Crystal & Space group & System & lab value & Functional & Remark & Result \\
\hline
IrRu$_3$ & No. 164 & (11$\bar{2}$0)-plane biaxial strain: +2% & - & DFT-PBEsol & - & density of states within about 0.2 eV of the Fermi level 0.867 states/eV per atom; energy relative to the unstrained cell 24.23 meV/atom; mean in-plane stress, positive in tension 14.06 GPa \\
AlCuCo$_2$ & No. 156 & - & - & EAM (force field) & without LO-TO splitting & highest zone-center phonon frequency 316 cm⁻¹ \\
GaInO$_3$ & No. 8 & +1.6% [001] uniaxial strain, lateral dimensions fixed & unstrained GaInO3 (β-Ga2O3 type, C2/m): band gap = 3.3 eV (approximate) & HSE06@PBE & - & calculated smallest direct gap 2.726 eV \\
HgKSb & No. 194 & - & - & PBE+D3(BJ) & doubtful: it relaxed to a cell whose proportions differ from the given one's by over 8% & formation energy -0.42 eV per atom \\
Ge$_3$Hf$_3$N$_8$ & No. 174 & - & - & DFT-PBE & - & hole mass (harmonic mean over directions) 1.345 m_e; shear modulus (Hill average) 38.45 GPa; Young's modulus (Hill average) 105.6 GPa; elastic constant C11 186.8 GPa; elastic constant C12 131.8 GPa \\
ordered In$_{0.5}$Ga$_{0.5}$S$_{0.5}$Se$_{0.5}$ & No. 187 & - & - & PBE+D3 & - & mean electron effective mass 0.13 electron masses \\
HfSeTe & No. 156 & - & - & PBE+D3(BJ) & - & volume 26.6 Å³ per atom \\
ordered YGa$_{0.5}$Al$_{0.5}$N$_2$ & No. 10 & - & - & DFT-PBE & - & calculated band gap 1.09 eV \\
LiF & - & 6 GPa & LiF (Fm-3m) at ambient pressure: volume = 8.17 Å³/atom (diffraction) & SevenNet-l3i5 (machine-learned potential) & - & volume 7.8 Å³ per atom \\
rock-salt CaTe & Fm-3m & -1% uniaxial strain along [001] & unstrained CaTe (Fm-3m): volume = 31.93 Å³/atom (diffraction) & WC & - & volume 31.0 Å³ per atom \\
CSi5 & Imm2 & - & - & DFT-PBEsol & - & formation energy 0.12 eV per atom \\
Ca6Mn2Sn7 & C2/m & - & - & DFT-PBE & - & volume 27.9 Å³ per atom \\
TiTaCN & R3m & on the lattice of TiWCN & - & DFT (LDA) & - & calculated band gap 0.00 eV \\
ScGaAl2O6 & R3 & - & - & DFT-PBE & - & bulk modulus 198 GPa \\
TiSrN$_2$ & No. 129 & - & - & DFT-PBE & - & shear modulus (Hill average) 51.13 GPa; Young's modulus (Hill average) 134.5 GPa; elastic constant C11 180.5 GPa; elastic constant C12 150.2 GPa; elastic constant C13 66.78 GPa \\
MgSi3 & P-6m2 & - & - & SCAN & doubtful: it includes the strain energy of another functional's geometry & formation energy 0.49 eV per atom \\
ZnTe & F-43m & +1% biaxial strain in the (110) plane & unstrained ZnTe (F-43m): band gap = 2.26 eV (bulk) & HSE06@PBE & - & calculated smallest direct gap 2.080 eV \\
ordered TiVGe$_{0.5}$Si$_{0.5}$ & No. 99 & - & - & PET-OMat-S (machine-learned potential) & - & volume 14.9 Å³ per atom \\
BiNaS$_2$ & No. 166 & (0001)-plane biaxial strain: -1.6% & BiNaS2 (alloy, Fm-3m): band gap = 1.4 eV (nanostructure, optical absorption) & PW91 & - & calculated smallest direct gap 1.738 eV \\
Ge$_3$C & No. 156 & - & - & DFT-PBEsol & - & volume 17.0 Å³ per atom \\
AlGa$_2$In$_3$AsN$_5$ & No. 156 & 8 GPa & - & PBE+D3 & - & calculated band gap 0.00 eV \\
Ta$_2$NbTi$_2$C$_5$ & No. 160 & 1.5 GPa & - & DFT-r2SCAN & - & change in volume -0.500 % \\
FeBiO$_3$ & No. 161 & (10$\bar{1}$0)-plane biaxial strain: -1% & FeBiO3 (perovskite): saturation moment per atom = 0.01 μB (in a saturating field, 5 K, weak ferromagnetism of canted antiferromagnet, epitaxial film, SQUID magnetometry) & DFT-PBEsol & - & net magnetic moment 0.54 μB per atom \\
ordered PbZr$_{0.5}$Ti$_{0.5}$O$_3$ & No. 99 & uniaxially strained by -2% along [110] & - & PET-OMAD-S+D3(BJ) (machine-learned potential) & doubtful: it relaxed to a cell whose proportions differ from the given one's by over 8% & energy relative to the unstrained cell 3.010 meV/atom; uniaxial stress, positive in tension -3.632 GPa \\